Computed values

| Formula | Symmetry | System | Method | Remark | top zone-centre optical mode [cm⁻¹] | measured |
|---|---|---|---|---|---|---|
| CrB-type calcium monosilicide | Cmcm | -3% [100] uniaxial strain, lateral dimensions fixed | HSE06 hybrid DFT | without LO-TO splitting | 394 | CaSi (Cmcm): highest zone-centre phonon 355.9 cm⁻¹ (film, micro-Raman at room temperature) |